First-principles data

- ZnCdHg8S10 in C222: PBE mixing energy relative to CdHg4S5 and ZnHg4S5 in the I-4m2 structure -1.849 meV/atom
- Cd2Hg3Se2Te3 (010) in No. 8, film thickness 9.2 Å: HSEsol VBM depth below vacuum 5.77 eV
- 1T-TiSe2, antimony at the selenium position (Sb_Se), substituted fraction x = 1/18: r2SCAN+D3(BJ) a-axis length 3.541 Å, lattice parameter c 6.003 Å, average distance from the dopant site to its 3 nearest neighbors 2.801 Å, relative variation of the volume per atom -0.368 %
- Sn2SSe3 in No. 7, ultrathin sheet, thickness 1 layer: r2SCAN+D3(BJ) cleavage energy Ecl 0.29 J m-2
- tetragonal PbTiO3 in No. 99, neutral antisite lead on the titanium sublattice (Pb_Ti), relative to the pure elements, supercell of 30 atoms: PBE (remark: doubtful: it includes the strain energy of another functional's geometry) formation energy 8.34 eV
- SnGeSi2O8 in No. 65, neutral vacancy on the silicon sublattice (V_Si), 24-atom simulation cell: BLYP+D3 M_tot per cell 3.974 μ_B, maximum atom-resolved spin moment 0.587 μ_B
- cuprite (Cu2O), cobalt at the copper position (Co_Cu), substituted fraction x = 1/16: PBEsol M_tot per cell 2 μ_B, maximum atom-resolved spin moment 1.676 μ_B
- Ni3Sn2Sb2 (nickel tin antimonide) in No. 12: PET-OMat-S (machine-learned potential) Voigt–Reuss–Hill shear modulus 39.69 GPa, VRH Young's modulus 105.0 GPa
- CuPt-ordered GaAlAs2 (11-20) in No. 160, film thickness 12.1 Å: PBEsol surface energy per unit area 0.75 J m-2
- SrPd2Ge2 in I4/mmm: LAK electronic density of states near the Fermi level (within about 0.4 eV) 0.512 states/eV per atom
- ZrSnS4 (zirconium tin sulfide) in No. 164, niobium at the zirconium position (Nb_Zr), with 16.7% niobium: PBE+D3(BJ) a-axis length 3.622 Å, lattice parameter c 23.02 Å, average distance from the dopant site to its 6 nearest neighbors 2.496 Å, relative variation of the volume per atom -1.531 %
- CuSnO2 (copper tin oxide) in No. 99, ultrathin sheet, number of layers: 3: r2SCAN+D3(BJ) cleavage energy Ecl 0.34 J m-2
- ZrSn2S3Se3 in No. 8: MACE-MPA-0+D3(BJ) (machine-learned potential) Voigt–Reuss–Hill shear modulus 18.20 GPa, VRH Young's modulus 45.38 GPa, Poisson's ratio from the Hill-averaged bulk and shear moduli 0.246
- α-quartz SiO2 in P3221: PBEsol cell volume per atom 12.8 Å3/atom; vs experiment: volume 12.55 Å³/atom (diffraction)
- Pd, substitutional silver (Ag_Pd), substituted fraction x = 1/27: PBEsol (remark: doubtful: it includes the strain energy of another functional's geometry) ΔE_sub 0.01 eV
- Sn3Te2 (tin telluride) in No. 11, (010) face, film thickness 8.1 Å: PBEsol vacuum work function 4.38 eV